Simulation summary

Calculations on In4Ga2N3As3 [P3m1, No. 156] with PBEsol yield a DOS within ~0.4 eV of EF of 0.137 states/eV per atom, a GH of 26.79 GPa, a Hill Young's modulus EH of 72.50 GPa, an elastic stiffness constant C11 of 116.0 GPa, an elastic stiffness constant C12 of 66.51 GPa and an elastic stiffness constant C13 of 52.51 GPa.
With LDA, we obtain for SrYZn [I4/mmm] a computed energy band gap of 0.00 eV.
With HSE06, we obtain for LaCuSnS3 [P21/m, No. 11] a computed direct band gap of 2.233 eV.
Calculations on bct Si [I4/mmm] (at 6 GPa) with SCC-DFTB (tight binding) yield a V/N of 20.3 Å³ per atom. Experimentally, Si (Fd-3m) at ambient pressure has a volume of 20.02 Å³/atom (diffraction).
With PBEsol, we obtain for Ni2Ga2Sn [P-3m1, No. 164] (remark: without LO-TO splitting) an ω_max(Γ) of 261 cm-1.
Calculations on In2GaAl2N5 [I-4m2] with HSE06 yield a computed energy band gap of 2.18 eV.
Calculations on K3Cu2AgC6 [C2/m, No. 12] with LC-ωPBE (remark: doubtful: it includes the strain energy of another functional's geometry) yield a ΔE_mix vs. P4/mmm KCuC2 and P4/mmm KAgC2 of 0.508 meV/atom.
With r²SCANh, we obtain for NaSrAlH6 [F-43m] (+4.5% shear strain between [001] and [110]) a computed direct band gap of 3.800 eV, an energy relative to the unstrained structure of 1.890 meV/atom and a shear stress of 1.199 GPa.
Calculations on Sn3Ge2C [I-4m2] (-1% uniaxial strain along [001]) with LDA yield a V/N of 23.4 Å³ per atom.
Calculations on TaNb2Si2C5 [P3m1] with PBEsol yield an E_f of 0.03 eV atom⁻¹.
Calculations on Rh2In3 [P-3m1] with PBEsol+DMFT yield a max. long-lived d moment (PM state) of 0.046 μB, a maximum short-time (τ = 0) d-shell moment of 1.133 μB and a QP mass enhancement of 1.084.
With r²SCAN+SOC, we obtain for Li2BaCaAs2 [P-3m1, No. 164] an E_f of -1.21 eV atom⁻¹.
With r2SCAN, we obtain for Rb2TeO4 [I4/mmm] (remark: without LO-TO splitting) an ω_max(Γ) of 728 cm-1.
With N12, we obtain for Hg3In3As2PSe3 [Cm] an E_f of -0.19 eV atom⁻¹.
With r2SCAN, we obtain for ZnIn2 [I4/mcm, No. 140] a V/N of 22.1 Å³ per atom.
Calculations on ScZrPd4Ga2 [P-6m2] with PBEsol yield an E_f of -0.82 eV atom⁻¹.
Calculations on TiAuGa [F-43m] with MS2 yield a V/N of 18.3 Å³ per atom.
With r²SCAN+rVV10, we obtain for TiSTe [P-3m1] (-1.5% biaxial strain in the (0001) plane) a cell parameter a of 3.507 Å, a unit-cell edge length c of 12.61 Å, a calculated density of 5.131 g/cm^3, a mean nearest-neighbor separation of 2.588 Å, a d_min(S–first shell) of 2.448 Å and a maximum first-shell bond length around sulfur of 2.448 Å.
Calculations on Zn2HfSnO6 [P21/c] with MACE-MPA-0 (machine-learned potential) yield a B0 of 177 GPa.
Calculations on CeFeGe3 [I4mm, No. 107] (+1% uniaxial strain parallel to [001]) with r2SCAN (remark: without LO-TO splitting) yield an ω_max(Γ) of 321 cm-1.
With PBEsol+D3, we obtain for CdPbF6 [R-3, No. 148] (lattice fixed to that of MgPbF6) a lowest Γ-point phonon frequency excluding acoustic modes (imaginary reported as negative) of 44.48 cm-1.
With TASK, we obtain for Al2Si2O7 [C2/m, No. 12] a conduction-band effective mass of 0.45 mₑ.
Calculations on RuCuTi2 [Fm-3m, No. 225] (lattice fixed to that of RuCuAl2) with LDA (VWN) yield a DOS within ~0.2 eV of EF of 0.752 states/eV per atom and a ⟨vF⟩ of 3.506 10⁵ m/s.
With PBEsol, we obtain for RbC2N2Br [C2/m, No. 12] ((001) biaxial strain, ε = -0.75%) a maximum first-shell bond length around bromine of 2.097 Å.